Computed values

Within PET-OMat-S+D3(BJ) (machine-learned potential), Sr2SCl2 (R-3m) is found to have a shear modulus (VRH average) of 13.20 GPa, a Hill Young's modulus E_H of 33.41 GPa, an elastic stiffness constant C11 of 59.34 GPa, an elastic stiffness constant C12 of 17.38 GPa, an elastic stiffness constant C13 of 14.22 GPa and an elastic stiffness constant C33 of 24.62 GPa.
LiInO₂ (R3̄m) was studied in PBEsol+D3, where its shear modulus (VRH average) equals 54.77 GPa, its Hill Young's modulus E_H equals 139.6 GPa, its elastic stiffness constant C11 equals 243.7 GPa, its elastic stiffness constant C12 equals 85.75 GPa and its elastic stiffness constant C13 equals 44.06 GPa.
As measured, GeO2 (P3221) has a C11 of 64 GPa (single crystal, Brillouin scattering), a C12 of 22 GPa (single crystal, Brillouin scattering), a C13 of 32 GPa (single crystal, Brillouin scattering) and a C33 of 118 GPa (single crystal, Brillouin scattering). As measured, GeO2 (amorphous, glass) has a Young's modulus of 43.3 GPa. As measured, GeO2 (amorphous, vitreous) has a shear modulus of 18.1 GPa (298 K). Within PET-OMAD-S (machine-learned potential), α-quartz GeO₂ is found to have a shear modulus (VRH average) of 24.19 GPa, a Hill Young's modulus E_H of 59.22 GPa, an elastic stiffness constant C11 of 53.32 GPa, an elastic stiffness constant C12 of 20.04 GPa, an elastic stiffness constant C13 of 21.63 GPa and an elastic stiffness constant C33 of 101.4 GPa.
Sb₂Se₃S (Cm) was studied in PET-MAD-S 1.6+D3(BJ) (machine-learned potential), where its shear modulus (VRH average) equals 12.96 GPa, its Hill Young's modulus E_H equals 32.85 GPa, its ω_max(Γ) of the simulation cell equals 317.5 cm⁻¹, its ΔH_mix relative to SbSe₂ (C2/m) and SbS₂ (C2/m) equals -5.553 meV atom⁻¹ and its Poisson's ratio (Hill) equals 0.267.
Ti4SbN2S (P-6m2) was studied in MACE-MPA-0 (machine-learned potential), where its shear modulus (VRH average) equals 93.90 GPa, its Hill Young's modulus E_H equals 239.2 GPa, its elastic stiffness constant C11 equals 298.2 GPa, its elastic stiffness constant C12 equals 111.2 GPa, its elastic stiffness constant C13 equals 118.4 GPa and its elastic stiffness constant C33 equals 294.9 GPa.
Within GGA-PBEsol, ZnAlSbS (R3m) is found to have a shear modulus (VRH average) of 28.07 GPa, a Hill Young's modulus E_H of 72.38 GPa, an elastic stiffness constant C11 of 95.48 GPa, an elastic stiffness constant C12 of 36.68 GPa, an elastic stiffness constant C13 of 33.61 GPa and an elastic stiffness constant C33 of 117.8 GPa.
Ga2GeS (I-42d) was studied in GGA-PBEsol, where its shear modulus (VRH average) equals 34.63 GPa, its Hill Young's modulus E_H equals 87.58 GPa, its elastic stiffness constant C11 equals 91.13 GPa, its elastic stiffness constant C12 equals 50.05 GPa, its elastic stiffness constant C13 equals 45.02 GPa and its elastic stiffness constant C33 equals 95.79 GPa.
K₂Li₂SrP₂ (R3̄m) was studied in MACE-MPA-0 (machine-learned potential), where its shear modulus (VRH average) equals 9.25 GPa, its Hill Young's modulus E_H equals 23.45 GPa, its elastic stiffness constant C11 equals 51.05 GPa, its elastic stiffness constant C12 equals 11.38 GPa, its elastic stiffness constant C13 equals 6.98 GPa and its elastic stiffness constant C33 equals 18.02 GPa.
Within PET-OMat-S (machine-learned potential), Ca4Pd4MgZn (C2/m) is found to have a shear modulus (VRH average) of 23.76 GPa, a Hill Young's modulus E_H of 62.31 GPa, a Poisson's ratio (Hill) of 0.311, an aggregate compressional wave velocity V_P of 4.168 km s⁻¹, a shear sound speed (polycrystalline) of 2.183 km s⁻¹ and an elastic Debye temperature θ_D of 257.5 K.
Li₂CdGeSe₂Te₂ (Fmm2) was studied in MACE-MPA-0 (machine-learned potential), where its shear modulus (VRH average) equals 11.55 GPa, its Hill Young's modulus E_H equals 30.23 GPa, its Poisson's ratio (Hill) equals 0.308, its aggregate compressional wave velocity V_P equals 3.071 km s⁻¹, its shear sound speed (polycrystalline) equals 1.617 km s⁻¹ and its elastic Debye temperature θ_D equals 175.7 K.
CaCdO₂ (P3₁21) was studied in GGA-PBEsol, where its shear modulus (VRH average) equals 20.68 GPa, its Hill Young's modulus E_H equals 57.76 GPa, its elastic stiffness constant C11 equals 137.1 GPa, its elastic stiffness constant C12 equals 98.87 GPa and its elastic stiffness constant C13 equals 62.96 GPa.
Within PET-OMAD-S (machine-learned potential), Cd2MgSeTe2 (Imm2) is found to have a shear modulus (VRH average) of 13.17 GPa, a Hill Young's modulus E_H of 35.74 GPa, a Poisson's ratio (Hill) of 0.357, an aggregate compressional wave velocity V_P of 3.402 km s⁻¹, a shear sound speed (polycrystalline) of 1.605 km s⁻¹ and an elastic Debye temperature θ_D of 170.2 K.
Within GGA-PBEsol, RbLi₂Bi (R3̄m) is found to have a shear modulus (VRH average) of 11.76 GPa, a Hill Young's modulus E_H of 28.22 GPa, an elastic stiffness constant C11 of 54.75 GPa, an elastic stiffness constant C12 of 8.31 GPa, an elastic stiffness constant C13 of 1.31 GPa and an elastic stiffness constant C33 of 23.59 GPa.
Within SevenNet-l3i5 (machine-learned potential), LiFeSeS (I2₁2₁2₁) (remark: not the ground state) is found to have a shear modulus (VRH average) of 9.84 GPa, a Hill Young's modulus E_H of 27.47 GPa, a Poisson's ratio (Hill) of 0.395, an aggregate compressional wave velocity V_P of 4.086 km s⁻¹, a shear sound speed (polycrystalline) of 1.702 km s⁻¹ and an elastic Debye temperature θ_D of 207.0 K.
W₂RuAl₃ (P6₃/mmc) was studied in MACE-MPA-0 (machine-learned potential), where its shear modulus (VRH average) equals 85.29 GPa, its Hill Young's modulus E_H equals 227.5 GPa, its elastic stiffness constant C11 equals 321.6 GPa, its elastic stiffness constant C12 equals 158.4 GPa, its elastic stiffness constant C13 equals 181.5 GPa and its elastic stiffness constant C33 equals 380.8 GPa.
Within PET-OMAD-S (machine-learned potential), BaSnS₃ (C2/m) is found to have a shear modulus (VRH average) of 19.01 GPa, a Hill Young's modulus E_H of 49.32 GPa, a Poisson's ratio (Hill) of 0.297, an aggregate compressional wave velocity V_P of 3.769 km s⁻¹, a shear sound speed (polycrystalline) of 2.026 km s⁻¹ and an elastic Debye temperature θ_D of 229.6 K.